First-principles data

PBE predicts that Si_{Al} in ordered Ga₀.₅Al₀.₅N in I4̄2d (1 out of 8) has a lattice parameter a of 4.480 Å, a unit-cell parameter c of 8.927 Å, a mean dopant–neighbour distance over the 4 closest atoms of 1.793 Å and a per-atom volume change ΔV/V_0 of 0.027 %.

PBE predicts that Cr substituting for Ge in ilmenite-type ZnGeO3 in R-3 (12.5% Cr) has a lattice parameter a of 5.045 Å, a unit-cell parameter c of 14.06 Å, a mean dopant–neighbour distance over the 6 closest atoms of 1.938 Å and a per-atom volume change ΔV/V_0 of -0.171 %.

PBE predicts that W_{Ti} in ordered Zr₀.₅Ti₀.₅N in R3̄m (1 out of 7) has a lattice parameter a of 3.139 Å, a unit-cell parameter c of 15.26 Å, a mean dopant–neighbour distance over the 6 closest atoms of 2.197 Å and a per-atom volume change ΔV/V_0 of 0.067 %.

PBE gives rock-salt YN in Fm-3m a lattice parameter a of 4.905 Å, a crystallographic density D_x of 5.794 g/cm^3, an average nearest-neighbor distance of 2.452 Å and an average bond length from Y to its 6 closest atoms of 2.452 Å. In the lab, YN (Fm-3m) shows a = 4.894 Å (diffraction) and a density of 5.9 g/cm³ (cubic, theoretical density).

PBE predicts that antifluorite Rb2S in Fm-3m has a lattice parameter a of 7.820 Å. Measurements on it find a = 7.65 Å.

PBEsol gives AlSi₂SnY₂ in P1̄ a lattice parameter a of 4.148 Å, a cell parameter along the b axis of 5.450 Å, a unit-cell parameter c of 5.900 Å, a crystallographic density D_x of 5.114 g/cm^3, an average nearest-neighbor distance of 2.770 Å and an average bond length from Sn to its 12 closest atoms of 3.080 Å.

PBE gives AsNb₃P₂ in Imm2 a lattice parameter a of 3.401 Å, a cell parameter along the b axis of 10.13 Å, a unit-cell parameter c of 11.54 Å, a crystallographic density D_x of 6.941 g/cm^3, an average nearest-neighbor distance of 2.549 Å and a shortest interatomic distance of 2.519 Å.

PBEsol gives a (100) film of LaZnSbO (about 8 Å thick (on the ordered crystal's own axes)) a lattice parameter a of 4.192 Å, a cell parameter along the b axis of 9.396 Å, an average nearest-neighbor distance of 2.444 Å and a height difference Δz between the highest and lowest atoms of 6.728 Å.

PBE predicts that AsGaInN in R3m has a lattice parameter a of 3.812 Å and a unit-cell parameter c of 18.77 Å.

r2SCAN predicts that Ti_{Hf} (15-fold site) in Co₂Hf₃Si₃ in Cmcm (x_Ti = 8.33%) has a lattice parameter a of 3.804 Å, a cell parameter along the b axis of 9.863 Å, a unit-cell parameter c of 12.66 Å, a mean dopant–neighbour distance over the 15 closest atoms of 3.013 Å and a per-atom volume change ΔV/V_0 of -0.731 %.

PBEsol predicts that orthorhombic PtSi has a lattice parameter a of 5.559 Å, a cell parameter along the b axis of 3.624 Å and a unit-cell parameter c of 5.911 Å. Measurements on PtSi (Pnma) find a = 5.577 Å (diffraction, on the paper's own axes).

PBEsol predicts that Al₂CoCu in P4/mmm has a lattice parameter a of 2.844 Å, a unit-cell parameter c of 5.992 Å, a crystallographic density D_x of 6.045 g/cm^3, an average nearest-neighbor distance of 2.482 Å and a shortest interatomic distance of 2.455 Å.

PBEsol predicts that Cr_{Fe} in CsCl-type CoFe (1 out of 16) has a lattice parameter a of 2.804 Å, a mean dopant–neighbour distance over the 8 closest atoms of 2.439 Å and a per-atom volume change ΔV/V_0 of 0.263 %.

PBE predicts that HfCoNiSi2 in I-4m2 has a lattice parameter a of 3.735 Å, a unit-cell parameter c of 9.695 Å, a crystallographic density D_x of 8.649 g/cm^3, an average nearest-neighbor distance of 2.382 Å and a shortest interatomic distance of 2.257 Å.

r2SCAN+D3(BJ) gives ordered In₀.₇₅Ga₀.₂₅Te₀.₂₅Se₀.₇₅ in P3m1 a lattice parameter a of 4.026 Å and a unit-cell parameter c of 17.09 Å.

PBEsol gives rock-salt ScN in Fm-3m a lattice parameter a of 4.465 Å, a crystallographic density D_x of 4.401 g/cm^3, an average nearest-neighbor distance of 2.232 Å and a shortest interatomic distance of 2.232 Å. As measured, ScN (Fm-3m) has a = 4.502 Å (rocksalt) and a density of 4.21 g/cm³ (cubic, theoretical density).